DFT results

MoReTe4 (space group P-3m1) | rev-vdW-DF2 | volume 25.5 Å³/atom
Pd3AgAuIn (space group P3m1) | PBE | volume 16.9 Å³/atom
TiO2(B) (space group C2/m), -1% uniaxial strain along [010] | GFN1-xTB (tight binding) | volume 10.5 Å³/atom; vs experiment: unstrained TiO2 (P42/mnm): volume = 10.41 Å³/atom (diffraction)
MoRu9 (space group P-6m2) | GFN1-xTB (tight binding) | volume 14.5 Å³/atom
Co2P (space group Fm-3m), +2.25% biaxial strain in the (001) plane | PET-OMat-S (machine-learned potential) | volume 11.8 Å³/atom; vs experiment: unstrained Co2P (Pnma): volume = 10.92 Å³/atom (diffraction)
magnesium tin nitride (space group R3m), P = 5 GPa | WC | volume 13.6 Å³/atom
CaMgAsBr (space group Pmm2), at 3 GPa | PBE | volume 24.0 Å³/atom
K2NaScF6 (space group P4/mmm), +1.6% biaxial strain parallel to (110) | PBE | volume 16.5 Å³/atom; vs experiment: unstrained K2NaScF6 (Fm-3m): volume = 15.20 Å³/atom (diffraction)
antifluorite rubidium sulfide (space group Fm-3m) | PBE+D2 | volume 37.9 Å³/atom; vs experiment: volume = 37.31 Å³/atom (diffraction)
Ge3Si (space group R3m), -1.2% biaxial strain in the (11-20) plane | GFN1-xTB (tight binding) | volume 23.4 Å³/atom
Fe2RuZn (space group Fm-3m) | PBEsol | volume 12.4 Å³/atom
MoNiSi (space group F-43m) | PBEsol | volume 14.2 Å³/atom
Ti2Mo2C3 (space group R3m), +2% biaxial strain parallel to (0001) | r2SCAN | volume 11.7 Å³/atom
galena (lead sulfide) (space group Fm-3m), [001] axis strained uniaxially by -0.75% | LDA | volume 24.9 Å³/atom; vs experiment: unstrained PbS (Fm-3m): volume = 25.86 Å³/atom (120 K, diffraction)
ordered AlAs0.5Sb0.5 (space group P4/mmm) | PET-OMAD-S (machine-learned potential) | volume 20.7 Å³/atom
BaAl4 (space group I4/mmm), +1.5% biaxial strain parallel to (001) | r2SCAN+D3(BJ) | volume 23.8 Å³/atom
BaSr2MgSi2O8 (space group P-3m1) | SevenNet-0+D3(BJ) (machine-learned potential) | volume 13.2 Å³/atom
Nb2WCN2 (space group P3m1), +1.6% uniaxial strain along [0001] | SevenNet-0 (machine-learned potential) | volume 11.2 Å³/atom
Ag3Cu2PdSn2 (space group R3m) | MACE-MPA-0 (machine-learned potential) | volume 17.3 Å³/atom
W2Co2CS (space group Pmn21), +1% uniaxial strain along [010] | PBE | volume 11.5 Å³/atom
Tl2VCS (space group P-6m2), ferromagnetic order | SCAN (remark: doubtful) | volume 20.4 Å³/atom
In2PAs (space group Pm), +0.5% biaxial strain in the (001) plane | SevenNet-l3i5 (machine-learned potential) | volume 28.2 Å³/atom
rock-salt ScN (space group Fm-3m) | WC | volume 11.1 Å³/atom; vs experiment: volume = 10.94 Å³/atom (diffraction)
GeSi5 (space group P3m1) | GFN1-xTB (tight binding) | volume 22.3 Å³/atom